At the r2SCAN+U level, Co1 Mo1 Ni2 O6 (Cc, #9) shows a maximum local magnetic moment of 2.46 μB, a magnetisation μ0M of 0.00 T and a min(E_non-FM) − EFM of -24 meV per magnetic atom.
According to r2SCAN+rVV10, Br6 Po1 Ru1 (R-3m, #166) has an E_form of -0.35 eV/atom.
At the r²SCAN level, the (013) surface of TaPtCu (Pnma) shows a surface energy σ of 2.44 J/m².
At the diffusion Monte Carlo on cohesion (with LDA's fixed nodes, against r2SCAN) level, Ca10 O24 P6 S1 (P-3, #147) shows a DMC correction to E_coh of -0.12 eV/atom.
According to r²SCAN, Re5Os4B (P-6m2) has a shear modulus G of 240 GPa and a Young's modulus E of 602 GPa.
According to r²SCAN, Si2 Sn1 Zr6 (P-62c, #190) has a magnetic moment per atom of 0.00 μB per atom.
According to r²SCAN, Ir1 O5 Sr3 (Pcca, #54) has a cell volume per atom of 14.8 Å^3/atom.
According to r²SCAN, chalcopyrite BeSiN₂ (I-42d, #122) has a ρ of 3.24 g/cm³, an E_compound − E_competing phases of -143 meV/atom and a cohesive energy (E_coh) of 5.90 eV/atom. In experiments on BeSiN2 (wurtzite, P63mc), the density is 3.24 g/cm³ (calculated from lattice parameters, X-ray).
At the r²SCAN level, the (2 1 1) surface of Al2 Ge1 S1 (I-42d, #122) shows a surface energy σ of 0.84 J/m².
According to r2SCAN+rVV10, Se7 Sn1 (P1, #1) has a ρ of 5.13 g/cm³, an E_compound − E_competing phases of 38 meV/atom, a cohesive energy (E_coh) of 2.93 eV/atom and a total DOS at the Fermi energy of 0.04 per eV per atom.
At the r²SCAN level, Sc3O4 (P321) shows an E_form of -3.59 eV/atom.
According to r²SCAN, the (10-15) surface of B12 Os3 V5 (P-6m2, #187) has a surface energy σ of 2.80 J/m².
According to GGA-PBEsol, the (0 1 0) surface of B2 N5 Nb11 (Pmn2₁, #31) has a surface energy σ of 2.77 J/m².
At the r²SCAN level, the (1 0 0) surface of Be1 Na2 O2 (P2₁/c, #14) shows a surface energy σ of 0.69 J/m².
According to HSEsol, Ag1 F6 Fr2 In1 (Fm-3m, #225) has a theoretical minimum direct band gap of 4.00 eV, a ρ of 6.98 g/cm³ and an E_compound − E_competing phases of -32 meV/atom.
At the r2SCAN+rVV10 level, As2 Te1 Zr2 (P4/nmm, #129) shows a cell volume per atom of 22.4 Å^3/atom.
At the r²SCAN level, SrScO2 (P21/m) shows a magnetic moment per atom of 0.01 μB per atom.
At the r²SCAN level, Al2 O6 Si1 Zn1 (P2₁/c, #14) shows a cell volume per atom of 9.6 Å^3/atom.
At the r2SCAN+rVV10 level, chalcopyrite LiInS₂ shows a cell volume per atom of 22.5 Å^3/atom. In experiments on LiInS2 (Pna21), the volume is 22.43 Å³/atom (diffraction).
At the r2SCAN+U level, Cs1 Fe1 O2 (P6₃22, #182) shows a ρ of 4.78 g/cm³ and an E_compound − E_competing phases of 95 meV/atom.
According to r²SCAN, the (0001) surface of Be4 Li1 P3 (R-3m, #166) has a surface energy σ of 0.51 J/m².
At the r²SCAN level, Sb4 Sr5 V1 (P1, #1) shows a theoretical electronic band gap of 0.00 eV.
According to r²SCAN, Ir5 Sc2 Ta3 (Pmma, #51) has a ρ of 16.07 g/cm³, a cohesive energy (E_coh) of 7.56 eV/atom and a total DOS at the Fermi energy of 0.354 per eV per atom.
At the r²SCAN level, Ag1 Fe1 (P4/mmm, #123) shows a ρ of 9.10 g/cm³, an E_compound − E_competing phases of 394 meV/atom, a cohesive energy (E_coh) of 3.37 eV/atom and a total DOS at the Fermi energy of 0.54 per eV per atom.